r2SCAN+rVV10 predicts that tetragonal Rb<sub>2</sub>In<sub>2</sub>PbSn (space group P4mm, #99) (+1.8% shear strain between [001] and [110]) (remark: doubtful) has a DOS near E<sub>F</sub> (about ±0.2 eV) of 0.182 states/eV per atom.
optB88-vdW predicts that hexagonal Ti<sub>2</sub>GeN (space group P6<sub>3</sub>/mmc, #194) has a DOS near E<sub>F</sub> (about ±0.2 eV) of 0.616 states/eV per atom.
HSE06 hybrid DFT gives cubic ScNi<sub>4</sub>Cu (space group F-43m, #216) (at 4 GPa) a DOS near E<sub>F</sub> (about ±0.2 eV) of 0.433 states/eV per atom.
HSEsol gives tetragonal BaAu<sub>2</sub>Ga<sub>2</sub> (space group I4/mmm, #139) a DOS near E<sub>F</sub> (about ±0.2 eV) of 0.464 states/eV per atom.
MS-PBEl predicts that Pt5Cu (space group P4/mmm) has a DOS near E<sub>F</sub> (about ±0.2 eV) of 1.425 states/eV per atom.
vdW-DF2 gives trigonal Ni<sub>2</sub>Sn<sub>3</sub> (space group P-3m1, #164) a DOS near E<sub>F</sub> (about ±0.2 eV) of 0.689 states/eV per atom, a direction-averaged ω<sub>p</sub> of 6.149 eV, a free-carrier plasma energy in the ab plane of 6.230 eV, a free-carrier plasma energy in the c direction of 5.981 eV, a (ρλ)_avg over directions of 9.219 10⁻¹⁶ Ω m² and an in-plane ρ<sub>0</sub> × λ (⊥ c) of 8.891 10⁻¹⁶ Ω m².
AM05 gives tetragonal Pt<sub>2</sub>CuAl (space group P4/mmm, #123) a DOS near E<sub>F</sub> (about ±0.2 eV) of 0.187 states/eV per atom and an average band velocity magnitude at E<sub>F</sub> of 6.203 10⁵ m/s.
HSE06 hybrid DFT predicts that B2 NiMn (space group Pm-3m, #221) (+1.5% uniaxial strain along [111]) has a DOS near E<sub>F</sub> (about ±0.2 eV) of 0.134 states/eV per atom, a spin polarisation in the vicinity of the Fermi level of 100 %, a maximum spin magnetic moment on a single atom of 4.078 Bohr magnetons, an E(ε) − E(0) of 1.773 meV/atom and a uniaxial tensile stress (negative in compression) of 3.405 GPa.
optPBE-vdW predicts that trigonal Sn<sub>3</sub>Se<sub>4</sub>Te<sub>2</sub> (space group P3m1, #156) has a DOS near E<sub>F</sub> (about ±0.2 eV) of 0.293 states/eV per atom.
r2SCAN meta-GGA predicts that cubic ZrNi<sub>2</sub>In (space group Fm-3m, #225) (on the lattice of TiNi2In) has a DOS near E<sub>F</sub> (about ±0.2 eV) of 0.723 states/eV per atom, an average band velocity magnitude at E<sub>F</sub> of 3.614 10⁵ m/s and a maximum spin magnetic moment on a single atom of 0.000 Bohr magnetons.
r2SCAN meta-GGA predicts that tetragonal ScTiCu (space group P4/nmm, #129) has a DOS near E<sub>F</sub> (about ±0.2 eV) of 1.249 states/eV per atom, a direction-averaged ω<sub>p</sub> of 3.860 eV, a free-carrier plasma energy in the ab plane of 4.264 eV, a free-carrier plasma energy in the c direction of 2.887 eV, a (ρλ)_avg over directions of 9.076 10⁻¹⁶ Ω m² and an in-plane ρ<sub>0</sub> × λ (⊥ c) of 7.894 10⁻¹⁶ Ω m².
r2SCAN+SOC gives Pd3PtGeSi3 (space group P4mm) a DOS near E<sub>F</sub> (about ±0.2 eV) of 0.329 states/eV per atom.
DFT (PBEsol) gives tetragonal ZrNi<sub>2</sub>Si<sub>2</sub> (space group I4/mmm, #139) (-2.25% biaxial strain in the (110) plane, other dimensions held) a DOS near E<sub>F</sub> (about ±0.2 eV) of 0.562 states/eV per atom, an E(ε) − E(0) of 19.96 meV/atom and a mean biaxial stress (tension positive) of -11.24 GPa.
TPSS gives Mo2N (space group R-3m) a DOS near E<sub>F</sub> (about ±0.2 eV) of 0.570 states/eV per atom and an average band velocity magnitude at E<sub>F</sub> of 3.940 10⁵ m/s.
DFT-LDA predicts that cubic NbNiCo<sub>4</sub> (space group F-43m, #216) has a DOS near E<sub>F</sub> (about ±0.2 eV) of 1.837 states/eV per atom, a spin polarisation in the vicinity of the Fermi level of -66.19 % and a maximum spin magnetic moment on a single atom of 0.983 Bohr magnetons.
r2SCAN+SOC gives RuRhPtAl3 (space group Amm2) a DOS near E<sub>F</sub> (about ±0.2 eV) of 0.205 states/eV per atom.
HSE06 hybrid DFT gives cubic Be<sub>2</sub>Zn (space group Fd-3m, #227) a DOS near E<sub>F</sub> (about ±0.2 eV) of 0.101 states/eV per atom, an arithmetic mean of the Voigt and Reuss shear moduli of 93.09 GPa, an aggregate Young's modulus Y (VRH) of 218.9 GPa, an elastic modulus C<sub>11</sub> of 227.1 GPa, an elastic modulus C<sub>12</sub> of 55.19 GPa and an elastic modulus C<sub>44</sub> of 98.19 GPa.
HSE06 hybrid DFT gives YPd2Al3 (space group P6/mmm) a DOS near E<sub>F</sub> (about ±0.2 eV) of 0.369 states/eV per atom, an arithmetic mean of the Voigt and Reuss shear moduli of 71.61 GPa, an aggregate Young's modulus Y (VRH) of 179.2 GPa, an elastic modulus C<sub>11</sub> of 197.9 GPa, an elastic modulus C<sub>12</sub> of 67.87 GPa and an elastic modulus C<sub>13</sub> of 74.59 GPa.
WC predicts that Pt (space group Fm-3m) (+1% uniaxial strain along [111]) has a DOS near E<sub>F</sub> (about ±0.2 eV) of 1.830 states/eV per atom, an average band velocity magnitude at E<sub>F</sub> of 4.200 10⁵ m/s, a direction-averaged ω<sub>p</sub> of 8.787 eV, a free-carrier plasma energy in the ab plane of 8.898 eV, a free-carrier plasma energy in the c direction of 8.561 eV and a (ρλ)_avg over directions of 3.492 10⁻¹⁶ Ω m². Experimentally, unstrained Pt (Fm-3m) has a plasma energy of 5.15 eV (Drude fit by eye to infrared optical constants) and a plasma energy of 6.6 eV (300 K, infrared Drude fit). Experimentally, unstrained Pt (fcc, Fm-3m) has a plasma energy of 5.15 eV (optical).
HSEsol gives C15 LaNi<sub>2</sub> a DOS near E<sub>F</sub> (about ±0.2 eV) of 0.397 states/eV per atom.
DFT (PBEsol) predicts that B2 PdCu has a DOS near E<sub>F</sub> (about ±0.2 eV) of 1.036 states/eV per atom and an average band velocity magnitude at E<sub>F</sub> of 3.029 10⁵ m/s.
DFT-LDA gives W4Al3 (space group I4/mmm) a DOS near E<sub>F</sub> (about ±0.2 eV) of 0.488 states/eV per atom.
DFT (PBEsol) gives orthorhombic Sr<sub>2</sub>MnO<sub>3</sub> (space group Immm, #71) (on the lattice of Sr2CuO3) a DOS near E<sub>F</sub> (about ±0.2 eV) of 0.186 states/eV per atom, a spin polarisation in the vicinity of the Fermi level of -23.63 % and a maximum spin magnetic moment on a single atom of 2.838 Bohr magnetons.
HSE06 hybrid DFT predicts that SrCoAl6 (space group P4/mmm) has a DOS near E<sub>F</sub> (about ±0.2 eV) of 0.310 states/eV per atom.